Computed values

At the hybrid DFT (HSE06) level, InGaAl₂N₄ (I-4, #82) (under biaxial strain of -1.5% in the (001) plane) shows a computed direct band gap of 3.380 eV.

According to SevenNet-l3i5 (machine-learned potential), HfZr₂TiN₄ (Pmmm, #47) has a ΔEf of -1.7 eV atom⁻¹.

At the HISS level, ordered Sn₀.₂Ge₀.₁Si₀.₇ (Imm2, #44) shows a computed electronic band gap of 0.9 eV.

According to GW (G0W0@HSE06), RbBiS2 (R3m) has a computed electronic band gap of 2.3 eV. In the lab, RbBiS2 (R-3m) shows a band gap of 1.36 eV (300 K, thermal gap).

According to BEEF-vdW, MgZnSeTe (R3m, #160) has a me* of 0.13 m_e.

At the HISS level, Sc₂InO (R-3m, #166) shows a density of electronic states g(E) within roughly 0.2 eV on either side of the Fermi level of 0.237 states/eV per atom and a mean Fermi velocity ⟨vF⟩ of 6.272 10⁵ m/s.

At the DFT (r2SCAN) level, LaYSc₂Sb₂ (Imma, #74) shows a computed electronic band gap of 0.0 eV.

At the mBEEF level, Pb₃SnTe₄ (P4/mmm, #123) shows a volume per atom of 34 Å3/atom.